hexagonal tin selenide (No. 187) was studied in r2SCAN, where its Debye temperature from elastic constants equals 151.8 K. When SnSe (Pnma) is measured, the Debye temperature is 189 K (polycrystal, calorimetric, T^3 term of the low-temperature heat capacity).
rhombohedral Ag3F7Ge (No. 160) was studied in PBEsol, where its photon energy at which the absorption coefficient reaches 10 μm⁻¹ equals 2.970 eV, its reflectance (589 nm) equals 11.40 %, its real part of the complex refractive index at 589 nm equals 1.985, its extinction coefficient at 589 nm equals 0.226, its real part of the complex refractive index at 193 nm equals 1.812 and its extinction coefficient at 193 nm equals 0.442.
Ru5NiAl6 (Cmmm) was studied in PET-OMat-S (machine-learned potential) (remark: without LO-TO splitting), where its highest-frequency Γ mode without LO–TO splitting equals 349 cm⁻¹.
Within PBEsol, ScCoF6 (R-3) (on the lattice of TlCoF6) (remark: doubtful: the average over energy may be far from the value at the Fermi level itself, and can even change the other way) is found to have a density of electronic states g(E) within roughly 0.2 eV on either side of the Fermi level of 0.824 states/eV per atom.
tetragonal InPd5Zr4 (No. 123) (+2% [110] uniaxial strain) was studied in HISS, where its density of electronic states g(E) within roughly 0.2 eV on either side of the Fermi level equals 0.607 states/eV per atom, its strain energy per atom equals 2.563 meV/atom and its uniaxial stress σ (positive in tension) equals 2.331 GPa.
Within HSE06, K3SbO4 (P-43n) (-3% biaxial strain in the (001) plane) is found to have a theoretical density of 3.140 g/cm^3, an average nearest-neighbor distance of 2.159 Å, a shortest center-to-vertex distance in the K coordination polyhedron of 2.614 Å, a maximum distance from K to its first-shell neighbors of 2.714 Å and a (001) out-of-plane strain of 1.714 %.
Within PET-OMat-S (machine-learned potential), ScIn3C3 (P63/mmc) (on the lattice of ScGa3C3) is found to have a min. optical phonon freq. at Γ (imag. as negative) of 45.94 cm⁻¹.
monoclinic Ba3Ga4Ge2 (No. 12) (under biaxial strain of -1.5% in the (001) plane) was studied in PBEsol, where its density of electronic states g(E) within roughly 0.2 eV on either side of the Fermi level equals 0.464 states/eV per atom, its strain energy per atom equals 4.294 meV/atom and its mean in-plane stress (negative in compression) equals -1.667 GPa.
monoclinic Ag3BaCa2O6 (No. 12) was studied in SOGGA, where its density of electronic states g(E) within roughly 0.4 eV on either side of the Fermi level equals 0.165 states/eV per atom.
CaPd2SiP (I4mm) was studied in LAK, where its density of electronic states g(E) within roughly 0.2 eV on either side of the Fermi level equals 0.406 states/eV per atom.
Within r2SCAN, orthorhombic Rb2Sb2Si (No. 72) is found to have a mean atomic volume of 39.5 A^3/atom.
Within r2SCAN, cubic Ge3Y4 (No. 220) (under 1.5 GPa pressure) is found to have a cell parameter a of 8.787 Å, a theoretical density of 5.615 g/cm^3, an average nearest-neighbor distance of 2.879 Å and a ⟨d⟩ from the Ge site to its 4 NNs of 2.879 Å.
trigonal Al6Cu2NiPt (No. 156) was studied in PET-OMat-S (machine-learned potential), where its stiffness matrix element C44 equals 65.05 GPa, its Poisson's ratio from the Hill-averaged bulk and shear moduli equals 0.256, its polycrystalline longitudinal sound velocity equals 5.945 km s⁻¹, its isotropic aggregate VS equals 3.405 km s⁻¹ and its Debye temperature from elastic constants equals 456.6 K.
Within HSE06, monoclinic C3CrNb4Ta (No. 8) is found to have a theoretical bandgap of 0.00 eV.
Within PBEsol, hexagonal Ag3Ni (No. 194) is found to have an E_form of 0.18 eV per atom.
Within OFR2, monoclinic BiS3ScSe2Sn2 (No. 8) (under biaxial strain of +3.6% in the (001) plane) is found to have a theoretical bandgap of 0.70 eV.